Simulation summary

- Au2InSb (P21/m): DFT (PBE) heat of formation -0.13 eV/atom
- defect chalcopyrite cadmium selenogallate: DFT (PBEsol) heat of formation -0.59 eV/atom
- Ir3CuCo2Al6 (P-3m1): DFT (PBE) heat of formation -0.72 eV/atom
- ordered Zr0.5Ti0.5O2 (Pmmm): rSCAN (remark: doubtful: it includes the strain energy of another functional's geometry) heat of formation -3.50 eV/atom [experiment: ZrTiO4 (alloy, Pbcn): formation enthalpy -2024 kJ/mol (298 K, oxide-melt solution calorimetry)]